First-principles data

- CoCl<sub>2</sub>, free-standing 2D crystal, +0.5% uniaxial strain in its plane, at right angles to a shortest lattice vector: PBE+U highest spin magnetic moment among all atomic sites 2.680 Bohr magnetons, strain energy 0.036 meV per atom, uniaxial membrane stress (negative in compression) 0.178 N/m
- TiHf2NbO8 (Pmmm): SCAN highest spin magnetic moment among all atomic sites 0.403 Bohr magnetons
- NiAs-type CrTe (P63/mmc), spins alternating (0001) planes: DFT-PBEsol highest spin magnetic moment among all atomic sites 3.128 Bohr magnetons, energy relative to the FM-initialized state 50.73 meV per Cr atom; vs experiment: CrTe (NiAs type, P63/mmc): ordered moment = 2.45 μB (for Cr)
- MnS<sub>2</sub> (No. 205), -2.25% uniaxial strain along [111], other dimensions held: DFT-HSE06 highest spin magnetic moment among all atomic sites 1.122 Bohr magnetons; vs experiment: unstrained MnS2 (pyrite, Pa-3): ordered moment = 5 μB (for Mn)
- YCrO<sub>3</sub> (No. 167), -0.5% biaxial strain in the (0001) plane: DFT-PBE highest spin magnetic moment among all atomic sites 2.623 Bohr magnetons, strain energy 0.763 meV per atom, average in-plane stress (tensile positive) -1.972 GPa; vs experiment: unstrained YCrO3 (orthorhombic perovskite, Pnma): ordered moment = 3 μB (for Cr, neutron diffraction)
- BaCrS<sub>2</sub> (No. 129): DFT-PBEsol highest spin magnetic moment among all atomic sites 3.068 Bohr magnetons
- KV4O9 (Pmn21): DFT-r2SCAN highest spin magnetic moment among all atomic sites 1.040 Bohr magnetons
- LiNi6Sn4 (R-3m): DFT-PBE highest spin magnetic moment among all atomic sites 0.000 Bohr magnetons
- MnCo<sub>2</sub>TiF<sub>10</sub> (No. 14): DFT-r2SCAN highest spin magnetic moment among all atomic sites 4.570 Bohr magnetons
- YCoAl<sub>4</sub> (No. 63): DFT-PBE highest spin magnetic moment among all atomic sites 0.000 Bohr magnetons
- NiClI, free-standing 2D crystal, +2.4% biaxial strain in its plane: DFT-HSE06 (remark: doubtful) highest spin magnetic moment among all atomic sites 1.544 Bohr magnetons
- Ca<sub>3</sub>CoSi<sub>2</sub>O<sub>8</sub> (No. 15): PBE+U highest spin magnetic moment among all atomic sites 2.750 Bohr magnetons
- MnPS3 (C2/m), -1.5% biaxial strain in the (001) plane: DFT (LDA) highest spin magnetic moment among all atomic sites 4.095 Bohr magnetons; vs experiment: unstrained MnPS3 (monoclinic layered, antiferromagnetic, C2/m): ordered moment = 4.43 μB (for Mn, neutron powder diffraction)
- Ca2CdMn2O7 (Cmcm): DFT-r2SCAN highest spin magnetic moment among all atomic sites 2.880 Bohr magnetons
- Co<sub>3</sub>ZnF<sub>8</sub> (No. 10): DFT-PBEsol highest spin magnetic moment among all atomic sites 2.629 Bohr magnetons
- Tl<sub>2</sub>CoF<sub>5</sub> (No. 63): DFT-r2SCAN highest spin magnetic moment among all atomic sites 3.180 Bohr magnetons
- quadruple perovskite CaCu<sub>3</sub>Mn<sub>4</sub>O<sub>12</sub>: WC highest spin magnetic moment among all atomic sites 2.482 Bohr magnetons
- Fe<sub>2</sub>VO<sub>3</sub>F<sub>3</sub> (No. 31): DFT-r2SCAN highest spin magnetic moment among all atomic sites 3.700 Bohr magnetons
- Cu<sub>2</sub>CeYSe<sub>4</sub> (No. 12): DFT-PBEsol highest spin magnetic moment among all atomic sites 0.867 Bohr magnetons
- Rb<sub>2</sub>MnSe<sub>2</sub>O<sub>6</sub> (No. 166): PBE+U highest spin magnetic moment among all atomic sites 4.640 Bohr magnetons
- ordered Sr<sub>0.5</sub>Ba<sub>0.5</sub>RuO<sub>3</sub> (No. 225): AM05 (remark: doubtful) highest spin magnetic moment among all atomic sites 1.153 Bohr magnetons
- Li<sub>2</sub>Ni<sub>2</sub>SnO<sub>6</sub> (No. 64): PBE+U highest spin magnetic moment among all atomic sites 1.180 Bohr magnetons
- MnFeNiAl (No. 216): DFT-HSE06 highest spin magnetic moment among all atomic sites 3.483 Bohr magnetons
- ilmenite-type SnMnO<sub>3</sub>, at 2.5 GPa: DFT-PBEsol highest spin magnetic moment among all atomic sites 3.978 Bohr magnetons
- Ba2TiFeO6 (P4/mmm): DFT-HSE06 highest spin magnetic moment among all atomic sites 3.486 Bohr magnetons
- alpha-Cr<sub>2</sub>O<sub>3</sub>: PBE+U highest spin magnetic moment among all atomic sites 2.810 Bohr magnetons; vs experiment: ordered moment = 2.76 μB (corundum, for Cr, extrapolated to 0 K)
- MnRh2O4 (Fd-3m), +2.4% biaxial strain in the (001) plane, other dimensions held: DFT-PBEsol highest spin magnetic moment among all atomic sites 4.243 Bohr magnetons, average in-plane stress (tensile positive) 8.920 GPa
- Mn2SeTe (C222): DFT-HSE06 highest spin magnetic moment among all atomic sites 4.263 Bohr magnetons
- SrZnVF7 (C2): PBE+U highest spin magnetic moment among all atomic sites 1.900 Bohr magnetons
- Be<sub>4</sub>CrAl (No. 164): DFT-PBE highest spin magnetic moment among all atomic sites 0.220 Bohr magnetons
- Ba2NiB2O6 (C2/m): PBE+U highest spin magnetic moment among all atomic sites 1.820 Bohr magnetons
- Na4Eu2SnAs4 (Cc): PBE+U highest spin magnetic moment among all atomic sites 6.750 Bohr magnetons